1. Zr2SnPtSe8, freestanding sheet, same cell size and shape as Zr2SnPtS8: HSE06 electron affinity χ 4.91 eV
2. ordered Hf0.5Ti0.5Si [Pmn21, #31], -2.25% isotropic strain within the (001) plane: GGA-PBE longest Ti bond length in the first coordination shell 2.790 Å, strain perpendicular to the (001) plane 1.236 %
3. Zr3S2Se4 [P-3m1, #164]: r²SCAN+D3(BJ)+SOC (remark: doubtful: it includes the strain energy of another functional's geometry) ΔH_f -1.67 eV per atom
4. Mn3Pd3AsP2 [P-6, #174]: GGA-PBEsol mean atomic volume 13.9 Å³ per atom
5. MgCd2ZnTe4 [Cm], +4.5% shear strain between [100] and [010]: r²SCAN electron band mass 0.13 m0
6. BaSrNI [R3m, #160]: GGA-PBEsol incompressibility 43 GPa
7. hcp Ru [P63/mmc], at 6 GPa: r²SCAN calculated E_gap 0.00 eV; vs expt.: Ru (hexagonal, P63/mmc) at ambient pressure: band gap 0 eV (a metal, no gap)
8. BC2N [P2221, #17]: GGA-PBEsol longest B bond length in the first coordination shell 1.582 Å
9. PbSnSTe [Pmmn], +2.4% uniaxial strain along [001]: PET-OMat-S (machine-learned potential) (remark: without LO-TO splitting) top zone-centre optical mode 157 cm^-1
10. YCu [Pm-3m]: SCAN mean atomic volume 20.5 Å³ per atom
11. δ3-molybdenum mononitride, +1.5% (0001) biaxial strain, out-of-plane dimension fixed: r²SCAN D(E) averaged from about 0.4 eV below to about 0.4 eV above E_F 0.361 states/eV per atom, E(ε) − E(0) 9.957 meV/atom, average in-plane stress (tensile positive) 10.35 GPa
12. ordered Zr0.25Ti0.75Si [Pm, #6]: GGA-PBE a 5.100 Å, lattice constant b 3.689 Å, c lattice constant 6.673 Å, density 4.592 g cm⁻³, average nearest-neighbor distance 2.520 Å, angle between the a and c axes of the conventional cell 90.59 deg
13. eta-AuSn4 [Ccce]: PET-OMat-S (machine-learned potential) mean atomic volume 26.4 Å³ per atom; vs expt.: AuSn4 (Aea2): volume 24.84 Å³/atom (diffraction)
14. WNbSb2 [P-6m2]: MACE-MPA-0 (machine-learned potential) (remark: doubtful: it relaxed to a cell whose proportions differ from the given one's by over 8%) mean atomic volume 20.1 Å³ per atom
15. SnGe2Se3 [P-3m1, #164], +0.5% isotropic strain within the (0001) plane: GGA-PBE mean atomic volume 24.5 Å³ per atom
16. ordered Ga0.75Al0.25P [P3m1, #156]: GGA-PBEsol total (electronic + ionic) dielectric constant 12.0